Simulation summary

crystal  symmetry  case  method  remark  volume per atom [Å³ per atom]  experiment
LaIrPdSb2  P4/nmm  -  GGA-PBEsol  -  21.8  -
LuIn2  #191  -  MACE-MPA-0 (machine-learned potential)  -  25.0  -
C6H10Se6  C2  at 6 GPa  r²SCAN+D3(BJ)  -  11.4  -
Co3Ni  P63/mmc  -2.4% uniaxial strain along [1-100]  GGA-PBEsol  -  10.2  -
Ca2Au4GaGe3  P-4m2  at 4 GPa  mBEEF  -  19.2  -
CuAl8  #139  (001)-plane biaxial strain: +1%  MACE-MPA-0 (machine-learned potential)  -  16.0  -
Sn2SeO5  #114  -  SevenNet-0 (machine-learned potential)  -  19.1  -
NbW2Mo4  #12  ε_[001] = -1.6%, uniaxial  PET-MAD-S 1.6 (machine-learned potential)  -  16.0  -
2H beta-GaSe  -  ε_[0001] = -1%, uniaxial  rev-vdW-DF2  -  24.8  unstrained GaSe (P63/mmc): volume 24.13 Å³/atom (diffraction)
Zr2N2Te  #164  ε_[11-20] = -0.75%, uniaxial  GGA-PBEsol  -  16.3  -
tetragonal SrWO4  -  -  HSE  -  14.9  -
CrGa2  #191  -  PET-OMat-S (machine-learned potential)  -  15.0  -
Bi2GaSbTe6  #1  -  rVV10  -  34.7  -
ZrCo6Si6  #191  -  MACE-MPA-0 (machine-learned potential)  -  12.1  -
HfTi2SnS8  #156  -  r²SCAN+rVV10  -  21.3  -
InAlS3  #194  (10-10)-plane biaxial strain: +2%  PET-MAD-S 1.6 (machine-learned potential)  -  21.0  -
W2MoSiC4  #156  (0001)-plane biaxial strain: -1%  GGA-PBEsol  -  11.8  -
RuI3  #193  -  DFT-LDA  -  29.9  -
BeCu2SiS4  #121  -  r²SCAN+D3(BJ)  -  16.3  -
SrIn4Ge3  P4/mmm  -  SevenNet-0 (machine-learned potential)  -  27.3  -
W2CoAg4Cu  #123  -  SevenNet-0 (machine-learned potential)  -  15.6  -
BaCaGeS4  #11  -  r²SCAN  -  25.7  -
Fe2InSi  #123  nonmagnetic calculation  GGA-PBEsol  -  12.5  -
SrCu2GeS4  #121  -  SevenNet-l3i5 (machine-learned potential)  -  20.9  SrCu2GeS4 (P32): volume 20.81 Å³/atom (diffraction)
Mo2TiPtSe8  #10  pressure: 2 GPa  r²SCAN+rVV10  -  20.6  -
Ca4FeNi2C5  #12  -  HSE  not the ground state; doubtful  16.2  -
tetragonal BiOBr  #129  -  HSE06+D3  -  21.5  volume 20.64 Å³/atom (diffraction)
LaHfNO2  Pmma  at 5 GPa  r²SCAN  -  13.6  -
ZrTiV3Pt  #160  -  r²SCAN  -  15.8  -
n-butane (C4H10)  -  (001)-plane biaxial strain: -2.4%  HSE06+D3  doubtful: two programs disagree under rVV10  7.5  -
thiourea (CH4N2S)  Pnma  at 4.5 GPa  PET-OMAD-S+D3(BJ) (machine-learned potential)  -  8.1  CH4N2S (Pnma) at ambient pressure: volume 11.27 Å³/atom (diffraction)
B2Al5As4Bi3  #160  pressure: 2 GPa  PET-OMAD-S (machine-learned potential)  -  22.7  -